DFT results

Task: estimate the DFT-PBEsol result for HgBa2 (space group I4/mmm, no. 139).
Answer: volume 42.5 Å³ per atom
Experimentally, it has a volume of 44.66 Å³/atom (diffraction).

Q: What does optB88-vdW give for Si2CSn (space group Fmm2, no. 42)?
A: The volume is 19.5 Å³ per atom.